{"compound": "As2CaPd2", "space_group": "I4/mmm, No. 139", "system": "constrained to the LaPd2As2 lattice", "method": "DFT-PBEsol", "D(E) averaged from about 0.2 eV below to about 0.2 eV above EF [states/eV per atom]": 0.415}
{"compound": "Cd2Ni2O9Ta2", "space_group": "P-3c1, No. 165", "method": "PBE+U", "magnetization M [Bohr magnetons per atom]": 0.27}
{"compound": "sodium bromide", "space_group": "Fm-3m, No. 225", "system": "constrained to the AgBr lattice", "method": "revPBE+D3(BJ)", "effective mass of electrons [mₑ]": 0.31}
{"compound": "Ag2AuSn", "space_group": "Amm2, No. 38", "method": "MACE-MPA-0 (machine-learned potential)", "remark": "without LO-TO splitting", "highest phonon wavenumber at q = 0 (without LO–TO splitting) [cm^-1]": 126}
{"compound": "GeSiCSn", "space_group": "P3m1", "system": "-3% biaxial strain in the (0001) plane", "method": "optB88-vdW", "volume [A^3/atom]": 18.3}
{"compound": "Co4NbTi", "space_group": "Pmma, No. 51", "system": "biaxial ε∥ = +2.4%, (010) plane", "method": "PET-OMat-S (machine-learned potential)", "volume [A^3/atom]": 12.8}
{"compound": "Os4Sb12Y", "space_group": "Im-3, No. 204", "method": "DFT-PBE", "E_form [eV/atom]": -0.10}
{"compound": "GaPSe4", "space_group": "I-4, No. 82", "method": "RPBE", "theoretical electronic band gap [eV]": 1.76}
{"compound": "BrClSV", "space_group": "Imm2, No. 44", "method": "PBE+D3(BJ)", "D(E) averaged from about 0.2 eV below to about 0.2 eV above EF [states/eV per atom]": 0.595, "mean Fermi velocity ⟨vF⟩ [10⁵ m/s]": 1.292, "spin polarization around the Fermi energy [%]": 98.51, "maximum local spin moment [Bohr magnetons]": 1.276}
{"compound": "N3Sc2Y", "space_group": "P-3m1, No. 164", "method": "DFT-r2SCAN", "volume [A^3/atom]": 12.5}
{"compound": "Ba2SrIrO6", "space_group": "Fm-3m", "method": "DFT-PBEsol", "remark": "not the ground state", "volume [A^3/atom]": 15.4, "expt.": "Ba2SrIrO6 (R-3m): volume 15.63 Å³/atom (298 K, diffraction)"}
{"compound": "ordered In0.5Ga1.5O3", "space_group": "Cm, No. 8", "system": "biaxial ε∥ = -1%, (010) plane", "method": "DFT-PBEsol", "energy difference ΔE with respect to the unstrained lattice [meV atom⁻¹]": 2.340, "mean in-plane stress (negative in compression) [GPa]": -3.000}
{"compound": "PtNiSi", "space_group": "P63/mmc", "method": "optB88-vdW", "remark": "doubtful: it relaxed to a cell whose proportions differ from the given one's by over 8%", "volume [A^3/atom]": 13.1}
{"compound": "Nb3S4Se2", "system": "sheet", "method": "DFT (LDA)", "remark": "doubtful", "E_vac − EF [eV]": 6.06}
{"compound": "trinickel disulfide", "space_group": "R32, No. 155", "system": "biaxial ε∥ = +3%, (0001) plane", "method": "LDA (VWN)", "D(E) averaged from about 0.2 eV below to about 0.2 eV above EF [states/eV per atom]": 0.440}
{"compound": "TiHfFe4", "space_group": "F-43m", "method": "PET-OMat-S (machine-learned potential)", "E_form [eV/atom]": -0.31}